Computed values

We ran r2SCAN+D3(BJ) on α-N (space group Pa-3) and found that its calculated band gap is 7.74 eV. In experiments on N2 (Pa-3), the optical gap is 8.5 eV (film, 6 K, VUV absorption).